α-GeTe (space group R3m), at 1.5 GPa
functional: TPSS
cell volume per atom: 26 Å³ per atom
experiment: GeTe (Fm-3m) at ambient pressure: volume = 26.81 Å³/atom (diffraction)

Cd3HgTe4 (space group Amm2, No. 38)
functional: Stillinger-Weber (force field)
cell volume per atom: 37 Å³ per atom